Simulation summary

MgGeO3 (P2_1/m), (001) plane strained biaxially by +3.6%, remaining dimensions unchanged | HSE06+D3 | wavenumber of the lowest-lying optical phonon at the Brillouin zone centre (negative if imaginary): 84.05 1/cm
ordered TiPtGe0.5Si0.5 (R3m), -2.25% uniaxial strain parallel to [0001] | PBEsol | strain energy: 6.494 meV atom⁻¹ | uniaxial stress (tension positive): -5.370 GPa
TaMo2VSi4 (Pmm2) | r²SCAN | near-Fermi-level density of states (DOS, window half-width ≈ 0.2 eV): 0.518 states/eV per atom
YScAlN3 (P3m1), +1% uniaxial strain along [0001] | HSE06 | calculated E_gap: 1.3 eV
ordered ZrS0.5Se0.5Te (P3m1) | HSE06+D3(BJ) | near-Fermi-level density of states (DOS, window half-width ≈ 0.2 eV): 0.113 states/eV per atom
Y4O (Pm-3m) | r²SCAN+D3(BJ) | near-Fermi-level density of states (DOS, window half-width ≈ 0.4 eV): 1.137 states/eV per atom
Nb3CON (Imm2) | r²SCAN | mean interatomic distance between oxygen and its 5 nearest neighbouring atoms: 2.172 Å
Ba2Nb2O7 (C2/m) | HSE06+BSE | E_b (lowest direct exciton): 1.672 eV | lowest optically allowed excitonic transition energy: 4.379 eV | real part of the complex refractive index at 589 nm with excitonic effects: 1.895
Sc2RhNi (P4/mmm), on the lattice of Sc2RhPd | MACE-MPA-0 (machine-learned potential) | wavenumber of the lowest-lying optical phonon at the Brillouin zone centre (negative if imaginary): 98.73 1/cm
CsCdSb (P6_3/mmc) | PBEsol+D3(BJ) | calculated E_gap: 0.3 eV
stannite Cu2CdSnSe4, +1.5% uniaxial strain parallel to [001] | PBEsol | wavenumber of the lowest-lying optical phonon at the Brillouin zone centre (negative if imaginary): 46.67 1/cm
InO (I4/mmm) | r²SCAN | cell volume per atom: 18 Å3/atom
Y3IrCu2Al3 (P-62m) | r²SCAN | ΔE_f: -0.6 eV per atom
SnO2 (Ibam), at 6 GPa | r²SCAN+D3(BJ) (remark: without LO-TO splitting) | highest phonon wavenumber at q = 0 (without LO–TO splitting): 698 1/cm; vs experimental value: SnO2 (rutile, P42/mnm) at ambient pressure: highest zone-centre phonon 779.2 cm⁻¹ (powder, Raman)
MnNi5 (Cmmm) | MEAM (force field) | Hill shear modulus: 78.49 GPa | Young's modulus (Voigt–Reuss–Hill average): 205.7 GPa | Poisson's ratio (Voigt–Reuss–Hill average): 0.310 | longitudinal acoustic velocity (polycrystalline average): 5.752 km s⁻¹ | isotropic aggregate V_S: 3.015 km s⁻¹ | Debye characteristic temperature from elastic data: 449.2 K
Sn2GePb2 (R-3m) | PBEsol (remark: without LO-TO splitting) | highest phonon wavenumber at q = 0 (without LO–TO splitting): 194 1/cm